Computed values

According to PBEsol, In2YLaO6 [P3m1] (at 6 GPa) has a volume of 12.8 Å³/atom. At the PET-OMat-S (machine-learned potential) level, antifluorite PbMg2 shows a volume of 27.5 Å³/atom. When it is measured, the volume is 26.62 Å³/atom (diffraction). According to HSE06, GaIn3Se3S [P3m1] (+1% biaxial strain in the (0001) plane) has a computed smallest direct gap of 1.044 eV. At the LDA level, ZrSi2Ge3 [I-4m2] shows an energy of formation of 0.25 eV/atom. At the r2SCAN level, Nb3TaN4 [C2/m] shows an energy of formation of -1.15 eV/atom. At the PBEsol level, NbTiBa2O6 [P4/mmm] shows a density of states within about 0.2 eV of the Fermi level of 0.205 states/eV per atom. According to PBEsol, Al2In4P5Sb [Pm] (-3% uniaxial strain along [001]) has a hole mass (harmonic mean over directions) of 0.191 m_e, an energy relative to the unstrained cell of 7.618 meV/atom and a uniaxial stress, positive in tension of -3.217 GPa. At the PBE level, Tl-2201 (CuBa2Tl2O6) [I4/mmm] (+1.5% uniaxial strain along [110]) shows a mean transverse strain of -0.403 %. According to WC, MoMnN2 [P-6m2] (remark: not the ground state) has a computed band gap of 0.00 eV. At the PBE level, Cu2Li4GeSb [P-4m2] (+3.6% biaxial strain in the (100) plane) shows a volume of 15.4 Å³/atom. At the RPBE level, Zn2CoMo [P4/mmm] (+4.5% shear strain between [001] and [110]) shows a net moment of 0.42 μB/atom. At the PBEsol level, Sr4Te3Se [Pm-3m] (on the lattice of Ca4Te3Se) shows a shear modulus (Hill average) of 30.27 GPa, a Young's modulus (Hill average) of 79.03 GPa, an elastic constant C11 of 169.7 GPa, an elastic constant C12 of 16.60 GPa and an elastic constant C44 of 14.38 GPa. According to r2SCAN, SnCdCu2O4 [P-3m1] has a density of states at the Fermi level of 0.308 states/eV per atom, a spin polarisation near the Fermi level of -76.77 % and a largest spin moment on one atom of 0.190 μB. According to SCAN, Ta3NbCN3 [Cm] has a density of states within about 0.2 eV of the Fermi level of 0.278 states/eV per atom. At the HSE06@PBE level, WMoTe4 [P-6m2] (-1.6% biaxial strain in the (0001) plane) shows a computed smallest direct gap of 1.597 eV. According to PBE+D3(BJ), rocksalt ZnO [Fm-3m] has a computed smallest direct gap of 2.244 eV. Experimentally, ZnO (wurtzite, P63mc) has a band gap of 3.2 eV.